First-principles data

HSEsol gives β-CN₂Sr a unit-cell edge length a of 3.939 Å and a c of 14.973 Å. In the lab, it shows a = 3.973, c = 15.028 Å (293 K, diffraction).